Within MACE-MPA-0 (machine-learned potential), ordered Hf0.5Zr0.5N (space group P-6m2) is found to have a volume per atom of 12.0 Å³/atom. Within r²SCAN, CaYB2S6 (space group R-3) (at 1.5 GPa) is found to have a volume per atom of 22.1 Å³/atom. Ag2Zn3Al3 (space group R32) was studied in HSE, where its volume per atom equals 16.3 Å³/atom. Within MACE-MPA-0 (machine-learned potential), Pb3Sc2O6 (space group I4/mmm) is found to have a volume per atom of 15.9 Å³/atom. titanite-type CaGe2O5 (space group C2/c) (pressurized to 16 GPa) was studied in MACE-MPA-0 (machine-learned potential), where its volume per atom equals 10.7 Å³/atom. In experiments on CaGe2O5 (P1) at ambient pressure, the volume is 11.28 Å³/atom (diffraction). Ti3Se5 (space group C2/c) was studied in r²SCAN, where its volume per atom equals 20.9 Å³/atom. In2Sc3BN6 (space group Pm) was studied in MACE-MPA-0+D3(BJ) (machine-learned potential), where its volume per atom equals 11.6 Å³/atom. Ba3Ga2Ge2 (space group Immm) (biaxially strained by +1.2% in the (001) plane) was studied in GGA-PBEsol, where its volume per atom equals 30.8 Å³/atom. ordered In0.75Ga0.25As (space group I4/mmm) (pressurized to 2 GPa) was studied in PET-OMat-S (machine-learned potential), where its volume per atom equals 22.1 Å³/atom. Ag2SnSbSe4 (space group P2/m) was studied in GGA-PBEsol, where its volume per atom equals 22.5 Å³/atom. Within GGA-PBEsol, RbMgSb (space group P4/nmm) is found to have a volume per atom of 33.3 Å³/atom. SiZr2N (space group Immm) was studied in r²SCAN, where its volume per atom equals 15.7 Å³/atom. Within GGA-PBEsol, lithium triniobate (space group P21/c) is found to have a volume per atom of 11.4 Å³/atom. Experiment gives it a volume of 11.40 Å³/atom (diffraction). TiSn2S5Se (space group Cm) was studied in rev-vdW-DF2, where its volume per atom equals 22.5 Å³/atom. Within PET-OMAD-S (machine-learned potential), HfSi2O6 (space group C222) (pressurized to 5 GPa) is found to have a volume per atom of 16.1 Å³/atom. Rh3Zn2As (space group P-3m1) was studied in r²SCAN, where its volume per atom equals 13.6 Å³/atom. Within rev-vdW-DF2, N3Cl (space group Cmc21) (at 1 GPa) is found to have a volume per atom of 15.5 Å³/atom. Within HSE, Pd5SnAs2 (space group Immm) is found to have a volume per atom of 16.8 Å³/atom. CsCdInCl6 (space group P312) was studied in r²SCAN, where its volume per atom equals 34.0 Å³/atom. Within rev-vdW-DF2, LaZrNO2 (space group I212121) is found to have a volume per atom of 14.2 Å³/atom. Within r²SCAN+D3(BJ), HP1-SiS2 (space group P21/c) (-3.6% uniaxial strain along [001]) is found to have a volume per atom of 22.4 Å³/atom. In experiments on unstrained SiS2 (I-42d), the volume is 21.34 Å³/atom (diffraction). Within r²SCAN, YRh2Zn3 (space group P6/mmm) is found to have a volume per atom of 16.5 Å³/atom. Within GGA-PBEsol, Ag2CdSnSe3Te (space group Cm) is found to have a volume per atom of 28.5 Å³/atom. Within r²SCAN, YbFeIn5 (space group P4/mmm) (remark: not the ground state; doubtful) is found to have a volume per atom of 22.9 Å³/atom.